In the lab, MnGe (P213) at ambient pressure shows a band gap of 0 eV (a metal, no gap).
Q: What does hybrid DFT (HSE06) give for B20-type MnGe (at 15 GPa)?
A: The computed band gap is 0.00 eV.

Q: What does HSE03+SOC give for Hf<sub>2</sub>WN<sub>3</sub> in Immm, orthorhombic?
A: The computed band gap is 0.00 eV.